Simulation summary

formula & space group & case & functional & remark & result & measured \\
\hline
iridium telluride (IrTe$_{2}$) & C2/m & - & r²SCAN+rVV10 & - & electronic density of states near the Fermi level (within about 0.4 eV) 0.234 states/eV per atom & - \\
Rh2O3(II)-type Al$_{2}$O$_{3}$ & - & - & GGA-PBE & - & ΔE$_{f}$ -2.9 eV/atom & Al2O3 (corundum, R-3c): formation enthalpy -1675.7 kJ/mol (298 K, internally consistent dataset, optimised value) \\
alpha-SnO & - & In atom occupying a Sn lattice site, x_In = 6.25% & r²SCAN+D3(BJ) & - & electronic density of states near the Fermi level (within about 0.4 eV) 0.083 states/eV per atom & - \\
cadmium mercury telluride (CdHgTe$_{2}$) & P3m1 & - & SevenNet-l3i5 (machine-learned potential) & - & ΔE$_{f}$ -0.3 eV/atom & - \\
NiFe intermetallic & P$\bar{6}$m2 & (11$\bar{2}$0) face, 7.4 Å thick & r²SCAN & doubtful & spin polarisation in the vicinity of the Fermi level -64.60 % & - \\
ZnCd$_{3}$S$_{2}$Te$_{2}$ & Cmm2 & neutral Cd-on-Te antisite defect, 32-atom supercell, referenced to the pure elements & r²SCAN & - & E$_{form}$ 2.2 eV & - \\
lead tin selenide (Pb$_{2}$SnSe$_{3}$) & I4/mmm & - & r²SCAN & - & unit cell dimension a 4.335 angstrom; c-axis length 18.39 angstrom; theoretical density 7.402 g/cm³; avg. NN distance r$_{NN}$ 3.034 angstrom; closest atom–atom distance 3.011 angstrom & - \\
Cd$_{4}$Te$_{3}$Se & P$\bar{4}$3m & - & bond-order (force field) & - & V/N 32 Å3/atom & - \\
Mg$_{2}$GeSiO$_{6}$ & R3 & neutral Mg-on-Si antisite defect, 40-atom supercell, referenced to the pure elements & GGA-PBE & - & E$_{form}$ 5.5 eV & - \\
aluminum arsenide (AlAs) & I$\bar{4}$m2 & - & PBE0@PBE & - & calculated electronic band gap 2.7 eV & AlAs (phase not stated): band gap 2.22 eV (77 K, indirect, excitonic gap, photoluminescence) \\
gallium aluminum nitride (GaAl$_{2}$N$_{3}$) & P$\bar{3}$m1 & (11$\bar{2}$0) face, 8.7 Å thick & PBEsol+D3 & - & calculated lowest direct band-gap energy E$_{dir}$ 0.582 eV & GaAl2N3 (alloy, P63mc): band gap 4.87 eV (film, optical transmittance and reflectance) \\
4H-SiC & P6$_{3}$mc & (10$\bar{1}$0) face, 5.3 Å thick hydrogen-passivated film & BLYP & - & electron affinity (EA) 1.5 eV & - \\
tungsten molybdenum oxide (WMoO$_{6}$) & Pm & atomically thin sheet, 2-layer stack & rev-vdW-DF2 & - & calculated electronic band gap 0.7 eV & - \\
Ga3Te2Se & Cm & sheet, 1 layer & PBE0@PBE & - & calculated electronic band gap 2.9 eV & Ga3Te2Se (alloy, C2/m): band gap 1.78 eV (nanostructure, room-temperature photoluminescence) \\
NiAl3 & P21/m & - & GGA-PBEsol & - & unit cell dimension a 6.320 angstrom; unit cell dimension b 2.852 angstrom; c-axis length 6.587 angstrom; theoretical density 4.089 g/cm³; avg. NN distance r$_{NN}$ 2.518 angstrom; lattice angle β of the conventional cell 107.3 ° & NiAl3 (ε, Pnma): density 3.95 g/cm³ \\
CaSnO3 & R-3 & - & PBEsol+U & - & electron band mass 0.37 mₑ & - \\